Computed values

Task: estimate the DD-r2SCANH result for sulfur-site tellurium (site 1 of 3) in Zn₂SSe (Cm, monoclinic) (1 in 9).
Answer: calculated largest energy gap near the Fermi level 2.981 eV and calculated ε(lowest unoccupied) − ε(highest occupied) 2.981 eV

Task: estimate the TASK result for a neutral antimony-on-sodium antisite in Na₂CsSbSe₄ (I4̄2m, tetragonal) (32-atom cell).
Answer: calculated largest energy gap near the Fermi level 1.335 eV and calculated ε(lowest unoccupied) − ε(highest occupied) 0.599 eV

Task: estimate the HSE06 result for β-GaN.
Answer: calculated largest energy gap near the Fermi level 3.008 eV and calculated ε(lowest unoccupied) − ε(highest occupied) 3.008 eV
In experiments on it, the band gap is 3.28 eV (zincblende, 0 K).

Q: What does mBJ give for monoclinic WO₃ (P2₁/c, monoclinic)?
A: The calculated largest energy gap near the Fermi level is 2.687 eV and the calculated ε(lowest unoccupied) − ε(highest occupied) is 2.687 eV.
Experimentally, it has a band gap of 2.76 eV.

Task: estimate the HISS result for Mg3Zn3S5Se (Cm).
Answer: calculated largest energy gap near the Fermi level 4.159 eV and calculated ε(lowest unoccupied) − ε(highest occupied) 4.159 eV

Task: estimate the EV93 result for cadmium-site gallium in ZnCdMgS₃ (Cm, monoclinic) (16.7% Ga) (remark: doubtful: the moment doesn't fit the electron count, so bands are partly filled on this k-mesh).
Answer: calculated largest energy gap near the Fermi level 2.175 eV and calculated ε(lowest unoccupied) − ε(highest occupied) 0.000 eV

Task: estimate the PBEsol result for zirconium-site gold in reidite (ZrSiO₄) (I4₁/a, tetragonal) (1 in 8).
Answer: calculated largest energy gap near the Fermi level 2.794 eV and calculated ε(lowest unoccupied) − ε(highest occupied) 0.125 eV
When undoped ZrSiO4 (amorphous) is measured, the band gap is 6.0 eV.

Q: What does M06-SX give for yttrium-site zirconium in YHOS (P2₁/m, monoclinic) (1 in 8)?
A: The calculated largest energy gap near the Fermi level is 2.542 eV, the calculated ε(lowest unoccupied) − ε(highest occupied) is 1.112 eV, the total spin moment per cell is 1 Bohr magnetons and the largest local magnetic moment (spin contribution) is 0.613 Bohr magnetons.

Q: What does HSE06 give for Sr4NiO6 (R-3c) (remark: doubtful)?
A: The calculated largest energy gap near the Fermi level is 2.904 eV.

Task: estimate the GW (G₀W₀@r2SCAN) result for a neutral sulfur-on-tin antisite in SnTiS₄ (P222₁, orthorhombic) (24-atom cell).
Answer: calculated largest energy gap near the Fermi level 1.924 eV and calculated ε(lowest unoccupied) − ε(highest occupied) 1.924 eV

Q: What does HSE06 give for TlHgKTe (F4̄3m, cubic)?
A: The calculated largest energy gap near the Fermi level is 1.783 eV and the calculated ε(lowest unoccupied) − ε(highest occupied) is 1.783 eV.

Q: What does HSE06 give for a neutral silicon monovacancy in Ge₁₁Si (Pm, monoclinic) (48-atom cell)?
A: The calculated largest energy gap near the Fermi level is 0.248 eV and the calculated ε(lowest unoccupied) − ε(highest occupied) is 0.000 eV.

Task: estimate the HSE06 result for Al₃Ga₅Sb₈ (Cm, monoclinic).
Answer: calculated largest energy gap near the Fermi level 1.034 eV and calculated ε(lowest unoccupied) − ε(highest occupied) 1.034 eV

Q: What does HSE06 give for tin-site chromium in orthorhombic SnSrO₃ (Pnma, orthorhombic) (1 in 8) (remark: doubtful)?
A: The calculated largest energy gap near the Fermi level is 2.696 eV.
Measurements on undoped SnSrO3 (Pnma) find a band gap of 4.16 eV.

Task: estimate the r2SCAN+rVV10 result for a neutral barium monovacancy in double perovskite ReZnBa₂O₆ (40-atom cell).
Answer: calculated largest energy gap near the Fermi level 2.155 eV and calculated ε(lowest unoccupied) − ε(highest occupied) 0.000 eV

Task: estimate the PBEsol result for nitrogen-site carbon (4-fold site) in VCa₂N₃ (Cmc2₁, orthorhombic) (1 in 18) (remark: doubtful).
Answer: calculated largest energy gap near the Fermi level 1.284 eV

Task: estimate the HSE06 result for Na₂CsAs (Pmmn, orthorhombic).
Answer: calculated largest energy gap near the Fermi level 0.699 eV and calculated ε(lowest unoccupied) − ε(highest occupied) 0.699 eV

Q: What does revPBE0 give for K substituting for Rb in Rb2NaHoF6 (Fm-3m) (1 in 6) (remark: doubtful: the run may have ended in a false, metastable or unconverged electronic or spin state)?
A: The calculated largest energy gap near the Fermi level is 8.159 eV and the calculated ε(lowest unoccupied) − ε(highest occupied) is 8.159 eV.

Q: What does r2SCAN0 give for Sb substituting for Ge in MgAg2GeS4 (Pmn21) (1 in 4) (remark: doubtful)?
A: The calculated largest energy gap near the Fermi level is 1.711 eV.

Q: What does GW (G₀W₀@PBE) give for phosphorus-site antimony (next to 4 N) in P₄N₆O (Pnnm, orthorhombic) (1 in 16)?
A: The calculated largest energy gap near the Fermi level is 4.857 eV and the calculated ε(lowest unoccupied) − ε(highest occupied) is 4.857 eV.

Q: What does HSEsol give for a neutral V-on-Ta antisite in TaVO5 (P4/nmm) (28-atom cell)?
A: The calculated largest energy gap near the Fermi level is 2.540 eV and the calculated ε(lowest unoccupied) − ε(highest occupied) is 2.540 eV.

Task: estimate the PBEsol result for fluorine-site chlorine (site 1 of 2) in Rb₃SbF₆ (R3, rhombohedral) (1 in 24).
Answer: calculated largest energy gap near the Fermi level 4.130 eV and calculated ε(lowest unoccupied) − ε(highest occupied) 4.130 eV

Task: estimate the r2SCAN0 result for GeO2 (Ima2).
Answer: calculated largest energy gap near the Fermi level 6.861 eV and calculated ε(lowest unoccupied) − ε(highest occupied) 6.861 eV
Measurements on GeO2 (rutile, P42/mnm) find a band gap of 4.68 eV (10 K, optical absorption).

Q: What does LDA give for orthorhombic BeSiN₂?
A: The calculated largest energy gap near the Fermi level is 5.009 eV and the calculated ε(lowest unoccupied) − ε(highest occupied) is 5.009 eV.

Q: What does r2SCAN+D4 give for silicon-site carbon in alpha-cristobalite SiO₂ (1 in 16)?
A: The calculated largest energy gap near the Fermi level is 6.391 eV and the calculated ε(lowest unoccupied) − ε(highest occupied) is 6.391 eV.
In experiments on undoped SiO2 (phase not stated), the band gap is 9.0 eV (indirect).

Q: What does HSE06 give for gallium-site iron (site 3 of 3) in Al₄Ga₃N₇ (Cm, monoclinic) (1 in 6)?
A: The calculated largest energy gap near the Fermi level is 3.033 eV, the calculated ε(lowest unoccupied) − ε(highest occupied) is 3.033 eV, the total spin moment per cell is 5 Bohr magnetons and the largest local magnetic moment (spin contribution) is 3.873 Bohr magnetons.

Q: What does HSE06 give for ZnCd₂MgO₄ (P3m1, trigonal)?
A: The calculated largest energy gap near the Fermi level is 1.117 eV and the calculated ε(lowest unoccupied) − ε(highest occupied) is 1.117 eV.

Q: What does BEEF-vdW give for AlGa₃P₂As₂ (Fmm2, orthorhombic)?
A: The calculated largest energy gap near the Fermi level is 1.402 eV and the calculated ε(lowest unoccupied) − ε(highest occupied) is 1.402 eV.

Q: What does PBEsol0 give for silver-site gallium (site 1 of 2) in Ag₃PS₄ (Pmn2₁, orthorhombic) (1 in 12)?
A: The calculated largest energy gap near the Fermi level is 3.175 eV and the calculated ε(lowest unoccupied) − ε(highest occupied) is 3.175 eV.
In experiments on undoped Ag3PS4 (Pmn21), the optical gap is 2.43 eV (at room temperature, by diffuse reflectance).

Task: estimate the GW (G₀W₀@r2SCAN) result for a neutral arsenic-on-antimony antisite (next to 4 In) in Al₂In₅As₄Sb₃ (Cm, monoclinic) (28-atom cell).
Answer: calculated largest energy gap near the Fermi level 0.402 eV and calculated ε(lowest unoccupied) − ε(highest occupied) 0.402 eV

Task: estimate the HSE06 result for Bi₂SrS₄ (Cmcm, orthorhombic).
Answer: calculated largest energy gap near the Fermi level 1.583 eV and calculated ε(lowest unoccupied) − ε(highest occupied) 1.583 eV

Task: estimate the HSE06 result for Hg substituting for Al in AgZn2AlS4 (I-42m) (1 in 4).
Answer: calculated largest energy gap near the Fermi level 2.179 eV, calculated ε(lowest unoccupied) − ε(highest occupied) 0.000 eV and largest local magnetic moment (spin contribution) 0.128 Bohr magnetons